Calculations on HgZnSSe in R3m (-1.5% biaxial strain in the (0001) plane) with r2SCAN meta-GGA yield a strain energy per atom of 3.402 meV/atom and a mean in-plane stress (negative in compression) of -1.512 GPa.

With HSE12s, we obtain for In2Te5 in I4/m ((001)-plane biaxial strain: -1.5%) an average volume per atom of 35.0 Å3/atom. In experiments on unstrained In2Te5 (C2/c), the volume is 35.19 Å³/atom (diffraction).